Compound	Space group	measured	Method	Volume [Å³/atom]
orthorhombic Nd3Ag4Si4 (neodymium silver silicide)	Immm	-	r2SCAN meta-GGA	20
β-lithium nitride	P63/mmc	Li3N (P6/mmm): volume 11.36 Å³/atom (diffraction)	DFT (PBEsol)	8